DFT results

PBE+D3(BJ) gives FeVS<sub>2</sub>Se<sub>2</sub> in P-6m2 a net moment of 0.36 μB per atom.
PBEsol predicts that BaSrZr<sub>2</sub>S<sub>6</sub> in P-6m2 (on the lattice of BaSrTi2S6) has a density of states within about 0.2 eV of the Fermi level of 0.198 states/eV per atom.
rev-vdW-DF2 gives Si<sub>2</sub>O<sub>3</sub>H<sub>2</sub> in R-3 (+2.4% uniaxial strain along [0001], other dimensions held) a mean electron mass of 1.47 electron masses.
r2SCAN gives Ba2YInSe5 in Cmc21 (+1.5% biaxial strain in the (001) plane) a calculated smallest direct gap of 1.550 eV. When unstrained Ba2YInSe5 (Cmc21) is measured, the band gap is 2.31 eV (powder, diffuse reflectance).
PBEsol predicts that Al<sub>5</sub>PAs<sub>3</sub>Sb in R3m has a volume of 23.5 Å³ per atom.
PW91 predicts that Co<sub>5</sub>Ru<sub>3</sub> in P-6m2 (remark: doubtful: it includes the strain energy of another functional's geometry) has an energy of formation of 0.13 eV per atom.
SevenNet-l3i5 (machine-learned potential) gives ZrTiSi2 in Pmc21 (-1.2% biaxial strain in the (001) plane) a volume of 16.4 Å³ per atom.
PBE gives Ga3AlPSb3 in Cm a volume of 27.5 Å³ per atom.
revTPSS gives MgZnAsF in P-6m2 (remark: doubtful: it includes the strain energy of another functional's geometry) an energy of formation of -1.21 eV per atom.
MACE-MPA-0+D3(BJ) (machine-learned potential) gives ZrTi<sub>5</sub>N<sub>4</sub>O<sub>6</sub> in Cm (+1% biaxial strain in the (001) plane) a volume of 12.2 Å³ per atom.
PBE+U gives Ca<sub>2</sub>MnAlO<sub>5</sub> in Ima2 an energy of formation of -3.04 eV per atom.
LDA gives tellurium diiodide (TeI<sub>2</sub>) in P4<sub>2</sub>/mnm a mean electron mass of 0.35 electron masses.
TPSS gives MoP in P63/mmc (started as NiAs type) (remark: doubtful: it includes the strain energy of another functional's geometry) an energy relative to the WC type structure of 51.75 meV/atom.
PBE predicts that ZrTiVN<sub>3</sub> in P-3m1 (P-3m1 order with 33% unlike pairs) has an energy of formation of -1.41 eV per atom.
PBEsol gives BaS in Pm-3m an energy relative to the rocksalt structure of 165.2 meV/atom.
PBE gives MnFe<sub>2</sub>Co in R-3m (+1% uniaxial strain along [11-20]) (remark: doubtful) a calculated band gap of 0.00 eV.